Calculated properties

| compound | symmetry | system | functional | result | experimental value |
|---|---|---|---|---|---|
| orthorhombic SnO | Pmn21, No. 31 | - | PBE+D3(BJ) | lattice constant a 3.351 Å; lattice constant b 5.723 Å; lattice constant c 3.867 Å; density 6.032 g/cm³; mean distance to the nearest neighbour 2.153 Å; mean spacing of the layers 5.723 Å | SnO (tetragonal, PbO (red) type, P4/nmm): density 6.25 g/cm³ |
| W | Im-3m | neutral W vacancy, 32-atom cell | revTPSS | density of states within about 0.4 eV of the Fermi level 0.469 states/eV per atom | - |
| rhombohedral ZrTiPt2Sn2 | R3m, No. 160 | - | r²SCAN | lattice constant a 4.447 Å; lattice constant c 21.80 Å | - |
| orthorhombic In2SeS | Pmn21, No. 31 | - | optB86b-vdW | hole mass (harmonic mean over directions) 0.307 m_e | - |
| rhombohedral TaNbW5Mo | R3m, No. 160 | point defect Va_W (q = 0) (next to 1 Mo, 1 Nb, 3 Ta and 9 W), supercell of 32 atoms | rVV10 | density of states within about 0.4 eV of the Fermi level 0.561 states/eV per atom | - |
| cubic perovskite BaZrO3 | - | - | LDA | volume 14.4 Å³ per atom | volume 14.73 Å³/atom (diffraction) |
| orthorhombic TaMo(100) slab | Cmmm, No. 65 | 8.0 Å thick | GGA-PBEsol | density of states within about 0.2 eV of the Fermi level 1.113 states/eV per atom | - |
| hexagonal NaPt3B | P6/mmm, No. 191 | - | r²SCAN | density of states within about 0.4 eV of the Fermi level 0.273 states/eV per atom | - |